Computed values

crystal & symmetry & system & method & result & experimental value \\
\hline
tetragonal Hf3Te2 & I4/mmm, #139 & +0.75% biaxial strain in the (001) plane & rVV10 & lowest optical phonon at the zone centre (negative if imaginary) 56.71 cm⁻¹ & - \\
Be2Zn2TeSe3 & Pm & -2% biaxial strain in the (100) plane & DFT-PBEsol & lowest optical phonon at the zone centre (negative if imaginary) 50.03 cm⁻¹; mean electronic relative permittivity 7.222; long-wavelength refractive index (mean over directions) 2.687 & - \\
orthorhombic Zn3Cd2In2S8 & F222, #22 & - & DFT-r2SCAN & lowest optical phonon at the zone centre (negative if imaginary) 41.43 cm⁻¹ & - \\
monoclinic Na2Pb2S3 & C2/m, #12 & - & DFT-HSE06 & lowest optical phonon at the zone centre (negative if imaginary) 24.38 cm⁻¹ & - \\
orthorhombic AcAg2BS4 & I222, #23 & -1.2% uniaxial strain along [100] & PET-OMat-S (machine-learned potential) & lowest optical phonon at the zone centre (negative if imaginary) 23.58 cm⁻¹ & - \\
tetragonal BaMgO2 & P4/nmm, #129 & - & MACE-MPA-0 (machine-learned potential) & lowest optical phonon at the zone centre (negative if imaginary) 75.73 cm⁻¹ & - \\
tetragonal LaTiO & P4/nmm, #129 & - & MACE-MPA-0 (machine-learned potential) & lowest optical phonon at the zone centre (negative if imaginary) 77.95 cm⁻¹ & - \\
ScTiInAl & I4/mmm & on the lattice of ZrScInAl & PET-OMat-S (machine-learned potential) & lowest optical phonon at the zone centre (negative if imaginary) 92.51 cm⁻¹ & - \\
tetragonal PtZnAg2 & P4mm, #99 & - & DFT-PBEsol & lowest optical phonon at the zone centre (negative if imaginary) 80.36 cm⁻¹; resistivity from phonons at 300 K (in the basal plane) 3.974 μΩ cm; resistivity from phonons at 300 K (along c) 3.526 μΩ cm; electron-phonon coupling constant λ 0.172; electrons' mean free path at 300 K 28.68 nm & - \\
MoPd & Pmma & - & MACE-MPA-0 (machine-learned potential) & lowest optical phonon at the zone centre (negative if imaginary) 71.73 cm⁻¹ & - \\
trigonal In4NAs2P & P3m1, #156 & - & PET-MAD-S 1.6 (machine-learned potential) & lowest optical phonon at the zone centre (negative if imaginary) 37.26 cm⁻¹ & - \\
orthorhombic SrPtO3 & Imma, #74 & - & DFT-r2SCAN & lowest optical phonon at the zone centre (negative if imaginary) 87.47 cm⁻¹ & - \\
Ti2ZnGa5 & Cmmm & - & DFT-r2SCAN & lowest optical phonon at the zone centre (negative if imaginary) 68.04 cm⁻¹ & - \\
tetragonal Pb2MgCrO6 & I4/m, #87 & - & DFT-r2SCAN & lowest optical phonon at the zone centre (negative if imaginary) -75.72 cm⁻¹ & - \\
tetragonal C2HgN2 & I-42d, #122 & at 2 GPa & HSE06+D3(BJ) & lowest optical phonon at the zone centre (negative if imaginary) 40.24 cm⁻¹ & - \\
In6GaAlSb8 & R3m & - & DFT-r2SCAN & lowest optical phonon at the zone centre (negative if imaginary) 19.70 cm⁻¹; mean lattice thermal conductivity at 300 K 10.43 W/(m K); lattice thermal conductivity across the c axis at 300 K 11.37 W/(m K); lattice thermal conductivity along the c axis at 300 K 8.545 W/(m K); mean lattice thermal conductivity at 300 K with a single isotope of each element 10.50 W/(m K) & - \\
cubic Cs2NiF6 & Fm-3m, #225 & - & DFT-r2SCAN & lowest optical phonon at the zone centre (negative if imaginary) 67.54 cm⁻¹; mean lattice thermal conductivity at 300 K 1.359 W/(m K); mean lattice thermal conductivity at 300 K with a single isotope of each element 1.359 W/(m K) & - \\
rhombohedral Mg2AlGa3O8 & R-3m, #166 & - & DFT-r2SCAN & lowest optical phonon at the zone centre (negative if imaginary) 139.1 cm⁻¹; mean electronic relative permittivity 3.300; long-wavelength refractive index (mean over directions) 1.817; birefringence (extraordinary less ordinary index) -0.027 & - \\
α-quartz GeO2 & P3_121, #152 & - & DFT (LDA) & lowest optical phonon at the zone centre (negative if imaginary) 122.4 cm⁻¹; mean electronic relative permittivity 3.329; long-wavelength refractive index (mean over directions) 1.825; birefringence (extraordinary less ordinary index) 0.040 & refractive index 1.708 (crystalline, 4-coordinated Ge, at 589 nm, mean over crystal directions if anisotropic), size of the birefringence 0.04 (hexagonal); GeO2 (P42/mnm): electronic permittivity 4.1 (in the basal plane) \\
tetragonal Al2CS & I-42d, #122 & - & MACE-MPA-0 (machine-learned potential) & lowest optical phonon at the zone centre (negative if imaginary) 148.3 cm⁻¹ & - \\
trigonal Zr3SSeTe4 & P3m1, #156 & +2% biaxial strain in the (0001) plane & rVV10 & lowest optical phonon at the zone centre (negative if imaginary) 18.73 cm⁻¹ & - \\
tetragonal Ta2Pb & I4/mmm, #139 & -3.6% biaxial strain in the (110) plane, other dimensions held & DFT (LDA) & lowest optical phonon at the zone centre (negative if imaginary) 129.1 cm⁻¹ & - \\
Au2InSnSb2 & R3m & - & PET-OMat-S (machine-learned potential) & lowest optical phonon at the zone centre (negative if imaginary) 29.64 cm⁻¹ & - \\
tetragonal ZrTi2AgIn2 & I4/mmm, #139 & - & PET-OMat-S (machine-learned potential) & lowest optical phonon at the zone centre (negative if imaginary) 70.29 cm⁻¹ & - \\